Compound & Space group & Case & Theory & off-diagonal share of the lattice thermal conductivity at 300 K in an MLIP-based BTE calculation [%] & Four-phonon scattering rate normalized to the total rate for heat-carrying phonons at 300 K (BTE with MLP force constants) [%] & Phonon mean-free-path at a normalised accumulated thermal conductivity of 0.5 at 300 K (Peierls–Boltzmann equation, ML interatomic potential) [nm] & BTE-calculated a-axis lattice thermal conductivity κ_L at T = 300 K using a machine learning potential (MLP) [W/m-K] & Lattice thermal conductivity κ_b at 300 K from BTE calculations with an ML potential [W/m-K] & c-axis lattice thermal conductivity at 300 K from the Boltzmann transport equation with a machine-learned potential [W/m-K] & measured \\
\hline
CdZn3O4 & P3m1 & temperature: 300 & Boltzmann equation in PET-MAD, on a structure that the potential relaxed and DFT didn't & 0.83 & 10.5 & 40.9 & 18.16 & 18.16 & 9.34 & - \\
cubic CdTe & F-43m, No. 216 & temperature: 300 & Boltzmann equation in PET-MAD, on a structure that the potential relaxed and DFT didn't & 2.12 & 37.9 & 176.1 & 5.54 & 5.54 & 5.54 & thermal conductivity = 0.06 W/(cm K) (zincblende) \\
orthorhombic Ba₅B₃O₉Cl & C222₁, No. 20 & temperature: 300 & Boltzmann equation in PET-MAD, on a structure that the potential relaxed and DFT didn't & 32.95 & 11.8 & 18.3 & 0.97 & 1.00 & 1.13 & - \\
ZnGa2S4 & I-4 & temperature: 300 & Boltzmann equation in PET-MAD, on a structure that the potential relaxed and DFT didn't & 0.50 & 7.1 & 158.9 & 12.79 & 12.79 & 16.90 & - \\
wurtzite-derived orthorhombic ZnSnN₂ & Pna2₁, No. 33 & temperature: 300 & Boltzmann equation in PET-MAD, on a structure that the potential relaxed and DFT didn't & 0.54 & 5.7 & 258.6 & 48.67 & 44.05 & 51.43 & - \\
two-layer pseudowollastonite (CaSiO3) & C2/c & temperature: 300 & Boltzmann equation in PET-MAD, on a structure that the potential relaxed and DFT didn't & 46.67 & 13.7 & 6.1 & 1.55 & 1.39 & 1.60 & CaSiO3 (wollastonite, P-1): thermal conductivity = 2.5 W/(m K), thermal conductivity = 4.03 W/(m K) (polycrystal, 298 K, mineral aggregate, average over orientations) \\
rhombohedral LiAlC₂O₆ & R-3, No. 148 & temperature: 300, grain: 20 & Boltzmann equation in PET-OMat, on a structure that the potential relaxed and DFT didn't & 7.20 & 20.1 & 14.1 & 7.89 & 7.89 & 2.90 & - \\
tetragonal SnO₂ & P4₂/mnm, No. 136 & temperature: 300 & Boltzmann equation in PET-MAD, on a structure that the potential relaxed and DFT didn't & 0.37 & 4.1 & 67.5 & 37.61 & 37.61 & 59.67 & thermal conductivity = 55 W/(m K) (rutile, in the basal plane), thermal conductivity = 51.4 W/(m K) (tetragonal, single crystal, along c, 298 K, laser flash) \\
monoclinic Cu₂HgSnSeS₃ & Cm, No. 8 & temperature: 300 & Boltzmann equation in PET-MAD, on a structure that the potential relaxed and DFT didn't & 5.77 & 24.8 & 46.5 & 1.76 & 1.76 & 1.48 & - \\
orthorhombic Cu₂ZnSnSe₄ & Pmn2₁, No. 31 & temperature: 300 & Boltzmann equation in PET-MAD, on a structure that the potential relaxed and DFT didn't & 3.00 & 13.0 & 117.1 & 4.71 & 4.34 & 4.84 & Cu2ZnSnSe4 (I-4): thermal conductivity = 3.2 W/(m K) \\
orthorhombic ScInS₃ & Fddd, No. 70 & temperature: 300 & Boltzmann equation in PET-MAD, on a structure that the potential relaxed and DFT didn't & 27.41 & 15.6 & 14.7 & 1.31 & 0.97 & 1.44 & - \\
kappa-Al₂O₃ & - & temperature: 300 & Boltzmann equation in PET-MAD, on a structure that the potential relaxed and DFT didn't & 10.52 & 5.8 & 33.3 & 11.60 & 8.44 & 8.69 & Al2O3 (corundum, R-3c): thermal conductivity = 0.3 W/(cm K) (in the basal plane, 298 K); Al2O3 (sapphire, R-3c): thermal conductivity = 35 W/(m K) (single crystal, along c, 311 K, high vacuum apparatus) \\
trigonal ZrSeS & P3m1, No. 156 & temperature: 300 & Boltzmann equation in PET-MAD, on a structure that the potential relaxed and DFT didn't & 0.99 & 7.6 & 44.9 & 10.44 & 10.44 & 0.89 & - \\
rhombohedral ScInTe₃ & R3m, No. 160 & temperature: 300 & Boltzmann equation in PET-MAD, on a structure that the potential relaxed and DFT didn't & 0.75 & 10.1 & 43.8 & 6.11 & 6.11 & 1.23 & - \\
CaF2 & Fm-3m & temperature: 300 & Boltzmann equation in PET-MAD, on a structure that the potential relaxed and DFT didn't & 5.56 & 12.5 & 7.6 & 8.97 & 8.97 & 8.97 & thermal conductivity = 9.7 W/(m K) (Kodak Irtran 3), thermal conductivity = 10 W/(m K) (cubic) \\
cubic MgTe & F-43m, No. 216 & temperature: 300 & Boltzmann equation in PET-MAD, on a structure that the potential relaxed and DFT didn't & 1.07 & 19.0 & 210.9 & 17.15 & 17.15 & 17.15 & - \\
Cu2ZnGeSe4 & Pmn21 & temperature: 300 & Boltzmann equation in PET-MAD, on a structure that the potential relaxed and DFT didn't & 3.00 & 12.0 & 121.1 & 5.06 & 4.76 & 5.18 & Cu2ZnGeSe4 (phase not stated): thermal conductivity = 3.21 W/(m K) (300 K) \\
CaWO4 & I41/a & temperature: 300 & Boltzmann equation in PET-MAD, on a structure that the potential relaxed and DFT didn't & 13.75 & 5.4 & 8.9 & 2.88 & 2.88 & 2.46 & thermal conductivity = 4.6 W/(m K) (single crystal) \\
cubic Ca₃Al₂Si₃O₁₂ & Ia-3d, No. 230 & temperature: 300 & Boltzmann equation in PET-MAD, on a structure that the potential relaxed and DFT didn't & 12.96 & 3.3 & 65.3 & 10.05 & 10.05 & 10.05 & thermal conductivity = 5.4 W/(m K) (grossular garnet, 298 K, average of literature measurements, mostly 20-35 C), thermal conductivity = 5.32 W/(m K) (grossular, normal conditions) \\
monoclinic Sc₂Si₂O₇ & C2/m, No. 12 & temperature: 300 & Boltzmann equation in PET-OMat, on a structure that the potential relaxed and DFT didn't & 4.92 & 8.4 & 33.9 & 8.11 & 8.10 & 9.77 & thermal conductivity = 9.3 W/(m K) (polycrystal, 295 K, steady-state thermoreflectance) \\
rhombohedral ZnAl₁₀O₁₆ & R3m, No. 160 & temperature: 300 & Boltzmann equation in PET-MAD, on a structure that the potential relaxed and DFT didn't & 3.78 & 2.4 & 107.9 & 20.65 & 20.65 & 15.31 & - \\
orthorhombic YGaO₃ & Pnma, No. 62 & temperature: 300 & Boltzmann equation in PET-MAD, on a structure that the potential relaxed and DFT didn't & 9.01 & 4.3 & 29.8 & 6.09 & 6.73 & 7.55 & - \\
orthorhombic ZnGeN₂ & - & temperature: 300, grain: 20 & Boltzmann equation in PET-MAD, on a structure that the potential relaxed and DFT didn't & 0.34 & 3.4 & 464.5 & 68.28 & 64.12 & 73.65 & - \\
orthorhombic AlTaO₄ & Pbcn, No. 60 & temperature: 300 & Boltzmann equation in PET-MAD, on a structure that the potential relaxed and DFT didn't & 6.07 & 3.7 & 41.5 & 13.88 & 7.40 & 11.89 & AlTaO4 (C2/m): thermal conductivity = 3.9 W/(m K) (polycrystal, 94.5% dense, 298 K, laser flash with DSC heat capacity) \\
hexagonal Sr₆GaN₅ & P6₃/mcm, No. 193 & temperature: 300 & Boltzmann equation in PET-MAD, on a structure that the potential relaxed and DFT didn't & 9.86 & 9.4 & 24.3 & 3.12 & 3.12 & 3.44 & - \\
rhombohedral CdAlSbTe & R3m, No. 160 & temperature: 300 & Boltzmann equation in PET-MAD, on a structure that the potential relaxed and DFT didn't & 0.61 & 19.5 & 68.1 & 9.23 & 9.23 & 6.72 & - \\
rhombohedral ZnIn₄P₄S & R3m, No. 160 & temperature: 300, grain: 20 & Boltzmann equation in PET-MAD, on a structure that the potential relaxed and DFT didn't & 1.18 & 16.2 & 177.6 & 11.54 & 11.54 & 13.98 & - \\
Ac2O3 & P-3m1 & temperature: 300 & Boltzmann equation in PET-MAD, on a structure that the potential relaxed and DFT didn't & 2.59 & 12.7 & 22.6 & 6.52 & 6.52 & 4.57 & - \\
Cd4Se3S & Pmn21 & temperature: 300 & Boltzmann equation in PET-MAD, on a structure that the potential relaxed and DFT didn't & 2.00 & 36.0 & 221.3 & 5.48 & 6.80 & 7.06 & - \\
tetragonal AgIn₅Se₈ & P-42m, No. 111 & temperature: 300 & Boltzmann equation in PET-MAD, on a structure that the potential relaxed and DFT didn't & 5.99 & 20.4 & 44.3 & 2.43 & 2.43 & 1.02 & - \\
tetragonal CuGaTe₂ & I-42d, No. 122 & temperature: 300 & Boltzmann equation in PET-MAD, on a structure that the potential relaxed and DFT didn't & 1.13 & 15.8 & 190.8 & 12.17 & 12.17 & 12.14 & thermal conductivity = 8 W/(m K) (polycrystal, 295 K, laser flash with Dulong-Petit heat capacity) \\
Al11O15N & P1 & temperature: 300 & Boltzmann equation in PET-MAD, on a structure that the potential relaxed and DFT didn't & 3.26 & 2.3 & 103.2 & 25.48 & 26.53 & 22.40 & - \\